Formula & Symmetry & System & Method & Volume [Å^3/atom] & measured \\
\hline
TiV2CrC4 & R3m & -0.75% biaxial strain in the (0001) plane & PET-OMat-S (machine-learned potential) & 9.0 & - \\
Ni1 Pd1 Pt10 & P2/m, no. 10 & - & DFT (r2SCAN) & 15.2 & - \\
D03 Fe$_3$Si & - & - & SCAN+rVV10 & 10.9 & volume 11.34 Å³/atom (diffraction) \\
Hf1 Sn1 Ti3 Zr3 & P3m1, no. 156 & - & SOGGA & 19.7 & - \\
Bi2 Cl1 O4 Tm1 & P4/mmm, no. 123 & - & DFT (r2SCAN) & 16.6 & volume 16.29 Å³/atom (diffraction) \\
Al1 Ga1 In6 Sb8 & Amm2, no. 38 & - & MACE-MPA-0 (machine-learned potential) & 34.4 & - \\
GaAl3P4 & Pmm2 & -1.5% biaxial strain in the (100) plane & GAM & 20.1 & - \\
In1 Se1 & I4/mmm, no. 139 & +0.5% (001) biaxial strain & OFR2 & 24.6 & - \\
C10F8 & P21/c & +0.8% uniaxial strain along [010] & r2SCAN+D3(BJ) & 12.0 & unstrained C10F8 (P21/c): volume 11.76 Å³/atom (100 K, diffraction) \\
S7 Sb2 & P$\bar{1}$, no. 2 & -1% (001) biaxial strain & PET-MAD-S 1.6+D3(BJ) (machine-learned potential) & 25.7 & - \\
C1 N2 Zn1 & R$\bar{3}$m, no. 166 & +2% uniaxial deformation along [1$\bar{1}$00] & vdW-DF2 & 11.8 & unstrained C1 N2 Zn1 (I-42d): volume 13.16 Å³/atom (293 K, diffraction) \\
Al1 Ni4 Pt3 & Pmm2, no. 25 & - & DFT (PBEsol) & 12.6 & - \\
Fe1 Ni5 Pd2 & I4/mmm, no. 139 & under 1.5 GPa pressure & EAM (force field) & 12.0 & - \\
Au4 Se5 Si2 Te1 & Cm, no. 8 & - & DFT (PBEsol) & 25.4 & - \\
As4 Ge1 S8 & F$\bar{4}$3m, no. 216 & under 4.5 GPa pressure & DFT (r2SCAN) & 20.8 & - \\
Mg1 Rh1 Ru1 Zr1 & F$\bar{4}$3m, no. 216 & - & DFT (r2SCAN) & 16.0 & - \\
Ga6 Li1 Ni1 & P4/mmm, no. 123 & - & optPBE-vdW & 18.2 & - \\
Ca2 Cd1 Sn1 & Fm$\bar{3}$m, no. 225 & - & r2SCAN+SOC & 27.9 & - \\
V5Ga2C3 & R-3m & - & PET-OMat-S (machine-learned potential) & 11.4 & - \\
Bi2 Ga1 S6 Sb1 & R3m, no. 160 & under 1.5 GPa pressure & HSE06+D3(BJ) & 21.8 & - \\
1T-HfS$_2$ & - & +1% uniaxial deformation along [0001] & HSE06+D3 & 22.9 & - \\
SrSi2-type BaSi$_2$ & - & +0.75% (001) biaxial strain & SevenNet-0 (machine-learned potential) & 25.8 & unstrained BaSi2 (P-3m1): volume 25.20 Å³/atom (diffraction) \\
Ag2 Cd1 S2 Se2 Si1 & C2, no. 5 & -1.6% uniaxial deformation along [010] & PET-OMat-S (machine-learned potential) & 24.4 & - \\
Cd2 Hg1 S3 & Imm2, no. 44 & - & DFT (PBEsol) & 25.1 & - \\